How well do first-principles methods describe vlasovite (Na2ZrSi4O11) (C2/c)?

Volume. Calculations give 13.13 Å³/atom with r2SCAN meta-GGA. Measurements give 12.78 Å³/atom (diffraction).

Density. Calculations give 2.99 g/cm³ with r2SCAN meta-GGA. In the lab it is 2.97 g/cm³ (vlasovite).